First-principles data

crystal & space group & case & theory & remark & result & observed \\
\hline
rhombohedral Mg3ZnSi2O8 & #166 & - & AM05 & - & cell volume per atom 10 Å3/atom & - \\
YLuCl6 & - & sheet, +1.5% biaxial strain in its plane & HSE06@PBE & - & ionization potential (IP) 9.4 eV & - \\
LuCoSn & Pnma & - & GGA-PBE & - & highest spin moment of any atom 0.000 Bohr magnetons & - \\
trigonal NiAl2 & #164 & ε = -2.4% along [0001], all other strain components zero & GGA-PBEsol & - & lowest ω_opt(Γ) (< 0 if imaginary) 185.4 cm-1 & - \\
Y4Ni3O10 & I4/mmm & - & r²SCAN & - & highest spin moment of any atom 1.270 Bohr magnetons & - \\
LaB12Pb & P4/mmm & - & GGA-PBEsol & - & average DOS within approximately ±0.4 eV of the Fermi level 0.094 states/eV per atom & - \\
tetragonal HfTi3O8 & #115 & - & vdW-DF-cx & - & theoretical bandgap energy 2.3 eV & - \\
tetragonal TiTaSi2 & #123 & - & r²SCAN & - & C13 50.76 GPa; C33 336.4 GPa; C44 26.74 GPa; Poisson's ratio (Hill) 0.328; longitudinal acoustic velocity (polycrystalline average) 5.551 km/s; transverse sound velocity v_t of the polycrystalline aggregate 2.812 km/s & - \\
trigonal LiMo3Te6 & #164 & - & PET-OMat-S (machine-learned potential) & doubtful: it includes the strain energy of another functional's geometry & E_f -0.1 eV per atom & - \\
orthorhombic Hf4CN2 & #67 & (001) biaxial strain, ε = +0.8% & GGA-PBEsol & - & average DOS within approximately ±0.4 eV of the Fermi level 0.463 states/eV per atom; total energy per atom referenced to zero strain 2.067 meV per atom; average in-plane normal stress (+ tensile, − compressive) 3.142 GPa & - \\
CoPdNi & P3m1 & -1% biaxial strain in the (11-20) plane & SevenNet-0 (machine-learned potential) & - & cell volume per atom 13 Å3/atom & - \\
cubic Sr2ScReO6 & #225 & (001) biaxial strain, ε = +1.5% & optB86b-vdW & doubtful & total magnetic moment per atom 0.1 μB per atom & - \\
HfTi7Si8 & Pm & -4.5% biaxial strain in the (001) plane, other dimensions held & rev-vdW-DF2 & - & average DOS within approximately ±0.4 eV of the Fermi level 0.358 states/eV per atom & - \\
monoclinic Ga6Se5S & #8 & - & r2SCAN+D3(BJ) & - & harmonic mean of the directional hole effective masses 0.338 m_0 & - \\
LiF & - & - & GGA-PBE & - & cell volume per atom 8 Å3/atom & volume = 8.17 Å³/atom (diffraction) \\
Si2CGe & P3m1 & - & r²SCAN & - & average DOS within approximately ±0.2 eV of the Fermi level 0.213 states/eV per atom & - \\
monoclinic ZrTaSi2 & #11 & - & RPBE & - & average DOS within approximately ±0.2 eV of the Fermi level 0.456 states/eV per atom & - \\
Fe2S2O9 & Fdd2 & - & PBE+U & - & lattice parameter a 10.14 Å; lattice parameter b 25.37 Å; cell parameter along the c axis 6.921 Å & - \\
hexagonal PbZnSe2 & #187 & - & rev-vdW-DF2 & - & avg. NN distance r_NN 2.587 Å; lattice parameter a 4.039 Å; average Se-site bond length (3 nearest neighbors) 2.590 Å & - \\
Cs3Cl2Br & Immm & - & PET-MAD-S 1.6 (machine-learned potential) & - & E_f -2.2 eV per atom & - \\
orthorhombic In2AlPAs2 & #44 & sheared by +4.5% between the [010] and [001] axes & r²SCAN & - & harmonic mean of the directional hole effective masses 0.178 m_0; total energy per atom referenced to zero strain 7.565 meV per atom; shearing stress (τ) 2.111 GPa & - \\
hexagonal MoReS4 & #187 & under an applied pressure of 2 GPa & PBE+D3(BJ) & - & cell volume per atom 16 Å3/atom & - \\
monoclinic Ba2SrTi3O9 & #8 & - & rSCAN & doubtful: it includes the strain energy of another functional's geometry & E_f -3.5 eV per atom & - \\
monoclinic CoNiSi2 & #4 & - & r2SCAN+rVV10 & - & average DOS within approximately ±0.2 eV of the Fermi level 0.400 states/eV per atom & - \\
wurtzite InAs & - & - & GGA-PBEsol & - & lattice parameter a 4.288 Å; cell parameter along the c axis 7.048 Å; mass per unit volume 5.615 g/cm³; avg. NN distance r_NN 2.630 Å; minimum first-shell coordination distance d_min of In 2.630 Å; largest In–ligand distance in the first coordination shell 2.638 Å & a = 4.274 Å (wurtzite); InAs (F-43m): density = 5.7 g/cm³ \\
cubic Ti3Sn & #225 & - & GGA-PBE & without LO-TO splitting & maximum zone-center phonon frequency (no LO-TO splitting) 233 cm-1 & - \\
W2Al & P42/mnm & +1% biaxial strain in the (110) plane & GGA-PBE & - & strain along the (110) plane normal -0.704 % & - \\
cubic Cr3Si & #223 & - & r²SCAN & - & average DOS within approximately ±0.2 eV of the Fermi level 0.648 states/eV per atom & - \\
hexagonal Ni6CSi2 & #189 & - & PET-OMat-S (machine-learned potential) & - & lowest ω_opt(Γ) (< 0 if imaginary) 141.3 cm-1 & - \\
orthorhombic HfWO5 & #51 & - & WC & - & shear modulus (VRH average) 85.23 GPa; polycrystalline Young's modulus (Hill) 225.1 GPa; Poisson's ratio (Hill) 0.320; longitudinal acoustic velocity (polycrystalline average) 6.201 km/s; transverse sound velocity v_t of the polycrystalline aggregate 3.188 km/s; elastic Debye temperature θ_D 457.9 K & - \\
stannite Cu2ZnSiS4 & #121 & - & PBEsol+U & - & harmonic mean of the directional hole effective masses 0.490 m_0 & - \\
tetragonal Nd2ZnTiO6 & #123 & under an applied pressure of 15 GPa & GGA-PBEsol & - & lattice parameter a 3.764 Å; cell parameter along the c axis 7.672 Å; mass per unit volume 7.604 g/cm³; avg. NN distance r_NN 2.016 Å; minimum first-shell coordination distance d_min of Zn 1.882 Å; largest Zn–ligand distance in the first coordination shell 1.974 Å & - \\